With r2SCAN+D3, we obtain for Ca<sub>2</sub>CuO<sub>3</sub> (Immm) a volume of 12 Å³/atom. Experimentally, it has a volume of 12.56 Å³/atom (diffraction).
Calculations on zircon-type TmPO<sub>4</sub> with r2SCAN0 (remark: 4f levels left out) yield a computed least direct gap of 9.50 eV.
With optB88-vdW, we obtain for rutile CrO2 (P42/mnm) a volume of 10 Å³/atom. In the lab, it shows a volume of 9.50 Å³/atom (diffraction).
With RPBE, we obtain for rutile MgF2 (P42/mnm) (remark: the highest polar mode's) a TO phonon at Γ of 403 cm⁻¹.